K2Ti4O9 (C2/m): theory against experiment

Band gap: lab: 3.54 eV (optical absorption edge) | calculated: OFR2 3.37 eV; r²SCAN+D3(BJ) 3.59 eV; r2SCAN 3.57 eV; GW (G0W0@r²SCAN) 5.33 eV; mBEEF 3.70 eV; TASK 3.97 eV; DD-r²SCANH 5.80 eV; AM05 3.25 eV; HSE06 4.82 eV; DD-RSH-CAM 6.63 eV; LDA 3.19 eV; r²SCAN+rVV10 3.58 eV; r²SCAN+U 3.71 eV; PBEsol 3.17 eV